Calculated properties

Task: estimate the rev-vdW-DF2 result for BaAg2HfS4 (I222).
Answer: computed E_g 0.9 eV

Q: What does r2SCAN meta-GGA give for Al3GaPAs2Sb (P1)?
A: The direction-averaged hole mass m_h (harmonic mean) is 0.245 m₀, the maximum phonon frequency at Γ (simulation cell) is 397.5 cm⁻¹ and the mixing energy relative to Ga4PAs2Sb and Al4PAs2Sb in the I-4 structure is 2.767 meV/atom.

Task: estimate the DFT (PBEsol) result for Ti2Bi5S12 (C2/m).
Answer: Debye temperature derived from elastic moduli 210.1 K

Q: What does DFT (PBEsol) give for Hf2Zr3NbN6 (P-6m2)?
A: The formation energy is -1.8 eV atom⁻¹.

Q: What does optB88-vdW give for Hf2TaSe3Te3 (P3m1)?
A: The formation energy is -1.0 eV atom⁻¹.

Task: estimate the rSCAN result for Hf2TiSnC4 (P3m1).
Answer: average volume per atom 15 Å³ per atom

Task: estimate the Stillinger-Weber (force field) result for Hg4ZnS4Se (R3m).
Answer: elastic stiffness c44 23.23 GPa, Poisson's ratio from the Hill-averaged bulk and shear moduli 0.335, longitudinal sound velocity v_l (polycrystalline) 3.800 km s⁻¹, polycrystalline transverse sound velocity 1.894 km s⁻¹ and Debye temperature derived from elastic moduli 217.3 K

Task: estimate the HISS result for Sn6SiO8 (F-43m) (at a pressure of 2.5 GPa).
Answer: computed E_g 2.2 eV

Q: What does r²SCAN+rVV10 give for Hf2TiS6 (C2/m)?
A: The average volume per atom is 21 Å³ per atom.

Task: estimate the r2SCAN meta-GGA result for Zr4TiVN6 (P3m1).
Answer: average volume per atom 11 Å³ per atom

Q: What does BEEF-vdW give for SiSTe (P21/c)?
A: The direction-averaged hole mass m_h (harmonic mean) is 1.910 m₀.

Task: estimate the MACE-MPA-0+D3(BJ) (machine-learned potential) result for BeCd3Te4 (P-43m).
Answer: average volume per atom 31 Å³ per atom

Task: estimate the DFT (PBEsol) result for HfPt4 (I4/m) (using the VPt4 cell parameters).
Answer: DOS within ~0.2 eV of E_F 0.903 states/eV per atom

When unstrained RuB2 (orthorhombic layered, puckered boron honeycomb, Pmmn) is measured, the band gap is 0 eV (metallic, no gap).
Task: estimate the r²SCAN-L result for ReB2-type RuB2 (P6_3/mmc) (+2% [0001] uniaxial strain, lateral dimensions fixed).
Answer: computed E_g 0.0 eV

Experiment gives unstrained Si3N4 (P63/m) a volume of 10.39 Å³/atom (150 K, diffraction).
Task: estimate the r2SCAN meta-GGA result for beta-Si3N4 (under uniaxial strain of -2.25% in the [11-20] direction).
Answer: average volume per atom 10 Å³ per atom

Q: What does rVV10 give for TiPt2Se4Te2 (P-3m1)?
A: The net magnetic moment μ is 0.0 Bohr magnetons per atom.

Task: estimate the rVV10 result for LiAlSe2 (P-4m2).
Answer: direction-averaged hole mass m_h (harmonic mean) 0.479 m₀, Hill shear modulus 16.04 GPa, VRH-averaged elastic modulus E 39.55 GPa, elastic stiffness c11 70.62 GPa and elastic stiffness c12 18.49 GPa

Task: estimate the r2SCAN meta-GGA result for Ti3Mo3Ge2Si (P-62m) (under uniaxial strain of +1% in the [0001] direction).
Answer: lattice parameter along the a axis 6.975 Å, unit-cell parameter c 3.306 Å, calculated density 7.210 g/cm^3, mean nearest-neighbor separation 2.562 Å, minimum first-shell coordination distance d_min of Ge 2.619 Å and distance from germanium to the furthest atom in its first coordination sphere 2.730 Å

Task: estimate the PET-OMat-S (machine-learned potential) result for ordered Sc0.75Al0.25N (Cmmm) (-1% isotropic strain within the (001) plane).
Answer: average volume per atom 11 Å³ per atom

Task: estimate the r2SCAN meta-GGA result for Zr2PdN (R3m) (using the Ti2PdN cell parameters).
Answer: resistivity ρ at 300 K 17 μΩ-cm

Experimentally, BaZrN2 (P4/nmm) at ambient pressure has a band gap of 1.97 eV (polycrystal, optical absorption edge).
Task: estimate the BLYP result for BaZrN2 (P4/nmm) (at a pressure of 8 GPa).
Answer: computed E_g 1.1 eV

Experimentally, unstrained ZnO (2H, P63mc) has an electronic permittivity of 3.72. Experimentally, unstrained ZnO (hexagonal, P63mc) has a size of the birefringence of 0.016 (at 589 nm). Experimentally, unstrained ZnO (zincite, P63mc) has a refractive index of 2.013 (at 589 nm).
Q: What does r²SCAN+D4 give for B1 ZnO (under uniaxial strain of -1.5% in the [111] direction)?
A: The lowest Γ-point phonon frequency excluding acoustic modes (imaginary reported as negative) is 249.5 cm⁻¹, the average ε_∞ is 4.727, the direction-averaged n(0) is 2.174 and the birefringence (n_e − n_o) is -0.015.

Q: What does DFT (PBEsol) give for Cd3Be2S4Se (R3m)?
A: The electron effective mass m* is 0.16 m₀.

Q: What does DFT-LDA give for Ca2AsI (R-3m)?
A: The formation energy is -1.7 eV atom⁻¹.